{"formula": "zirconium molybdenum carbide (ZrMoC2)", "sg": "No. 166", "case": "-2.4% strain applied along the [0001] axis", "xc": "LAK", "density of states within about 0.2 eV of the Fermi energy [states/eV per atom]": 0.313, "average Fermi velocity [10⁵ m/s]": 5.193}
{"formula": "intermetallic NiCu2Ag", "sg": "No. 123", "xc": "PBE", "heat of formation [eV atom⁻¹]": 0.13}
{"formula": "ordered K0.5Na0.5Mn2O4", "sg": "No. 59", "xc": "PBE+U", "heat of formation [eV atom⁻¹]": -1.98}
{"formula": "ordered Mg0.5Cd0.25Zn0.25O", "sg": "No. 25", "xc": "PBE+D3(BJ)", "mh* (harmonic average over directions) [m0]": 1.279}
{"formula": "ordered Co2Si0.75Ge0.25", "sg": "No. 6", "case": "FM", "xc": "PBE", "lattice parameter along the a axis [Å]": 4.929, "unit-cell parameter b [Å]": 3.737, "lattice constant c [Å]": 7.085, "ρ_calc [g/cm3]": 7.996, "mean nearest-neighbour distance [Å]": 2.318, "lattice angle β of the conventional cell [°]": 90.17}
{"formula": "ordered Zr0.5Ti0.5SnS4", "case": "2D form, +1% in-plane biaxial strain", "xc": "PBE", "E_vac − E_CBM [eV]": 6.31}
{"formula": "Ga4Al4N7P", "sg": "Cm", "case": "+1.2% biaxial strain in the (010) plane", "xc": "MACE-MPA-0+D3(BJ) (machine-learned potential)", "strain energy per atom [meV atom⁻¹]": 3.269, "mean in-plane normal stress in the tension-positive convention [GPa]": 3.616}
{"formula": "ordered Sc0.8Ga0.2N", "sg": "No. 166", "xc": "PBEsol", "ρ_calc [g/cm3]": 4.920, "mean nearest-neighbour distance [Å]": 2.203, "lattice parameter along the a axis [Å]": 3.138, "lattice constant c [Å]": 37.94, "average Ga-site bond length (6 nearest neighbors) [Å]": 2.162}
{"formula": "L12 AgPt3", "sg": "No. 221", "xc": "PBE", "V/N [Å³/atom]": 15.9, "measured": "volume 14.83 Å³/atom (diffraction)"}
{"formula": "titanium vanadium oxide (Ti3VO8)", "sg": "No. 8", "case": "(001)-plane biaxial strain: -2%", "xc": "PBEsol", "V/N [Å³/atom]": 11.4}
{"formula": "tantalum tungsten carbide (TaWC2)", "sg": "No. 123", "case": "(001) in-plane biaxial strain of +1.5%, no out-of-plane cell relaxation", "xc": "PBEsol", "lowest q = 0 optical phonon frequency ν_opt (minus sign if imaginary) [cm^-1]": 109.3}
{"formula": "rhombohedral bismuth ferrite", "sg": "No. 161", "case": "pressure: 6 GPa", "xc": "PBE", "lattice parameter along the a axis [Å]": 5.566, "lattice constant c [Å]": 13.59, "ρ_calc [g/cm3]": 8.548, "mean nearest-neighbour distance [Å]": 2.026, "d_min(Fe–first shell) [Å]": 1.953, "distance from iron to the furthest atom in its first coordination sphere [Å]": 2.105, "measured": "BiFeO3 (rhombohedrally distorted perovskite, R3c) at ambient pressure: a = 5.579, c = 13.869 Å (hexagonal setting, X-ray diffraction); BiFeO3 (perovskite, R3c) at ambient pressure: density 8.331 g/cm³ (from unit-cell volume)"}
{"formula": "ordered In0.5Ga0.5Sb", "sg": "No. 156", "xc": "r2SCAN", "remark": "doubtful: it includes the strain energy of another functional's geometry", "heat of formation [eV atom⁻¹]": -0.21}
{"formula": "NiAs-type chromium antimonide", "sg": "No. 194", "case": "pressure: 5 GPa", "xc": "MACE-MPA-0 (machine-learned potential)", "V/N [Å³/atom]": 19.7, "measured": "CrSb (P63/mmc) at ambient pressure: volume 19.88 Å³/atom (diffraction)"}
{"formula": "ruthenium silicide (Ru3Si)", "sg": "No. 225", "case": "cell parameters taken from Fe3Si", "xc": "WC", "density of states within about 0.2 eV of the Fermi energy [states/eV per atom]": 1.276, "average Fermi velocity [10⁵ m/s]": 2.655}
{"formula": "ordered In0.5Al0.5P", "sg": "No. 156", "case": "(0001)-plane biaxial strain: +0.5%", "xc": "CHGNet 0.3.0+D3(BJ) (machine-learned potential)", "V/N [Å³/atom]": 22.4}
{"formula": "InSbSeTe2", "sg": "No. 160", "xc": "PET-OMat-S+D3(BJ) (machine-learned potential)", "remark": "without LO-TO splitting", "highest optical phonon frequency at Γ [cm^-1]": 173}
{"formula": "ordered Mo0.5W0.5AlN2", "sg": "No. 156", "case": "+0.75% strain applied along the [0001] axis", "xc": "PBEsol", "V/N [Å³/atom]": 11.1}
{"formula": "cadmium nickel bromide (CdNi2Br6)", "case": "2D form", "xc": "PBEsol", "ionization potential (IP) [eV]": 6.03}
{"formula": "PbSi4C4Sn", "sg": "No. 156", "xc": "r2SCAN", "remark": "doubtful: it includes the strain energy of another functional's geometry", "heat of formation [eV atom⁻¹]": 0.26}
{"formula": "ordered Sn0.5Ge0.5N", "sg": "No. 122", "case": "pressure: 8 GPa", "xc": "PBE", "calculated minimum direct band gap [eV]": 0.668}
{"formula": "intermetallic CuZr", "sg": "No. 8", "case": "(010)-plane biaxial strain: -1.5%", "xc": "PBEsol", "distance from zirconium to the furthest atom in its first coordination sphere [Å]": 3.227, "out-of-plane strain ε⊥ for the (010) orientation [%]": 1.462}
{"formula": "lanthanum yttrium oxide (La3YO6)", "sg": "No. 6", "case": "(001)-plane biaxial strain: -0.5%", "xc": "BLYP", "V/N [Å³/atom]": 16.7}
{"formula": "InAlSn4O2", "sg": "P-6m2", "xc": "SevenNet-0 (machine-learned potential)", "bulk modulus K [GPa]": 32}